compound	space group	case	functional	volume [Å³/atom]	measured
Ag2 O6 P1 V1	No. 12	+2% (010) biaxial strain	MACE-MPA-0 (machine-learned potential)	13.7	unstrained Ag2 O6 P1 V1 (C2/m): volume = 12.33 Å³/atom (diffraction)
Hf2TiAg	P4/mmm	-	r²SCAN-L	19.6	-
Cd1 Mg1 Se5 Zn3	No. 160	-	BLYP	27.1	-
Ga2 Ge2 Y1	No. 139	-	PBEsol	19.9	-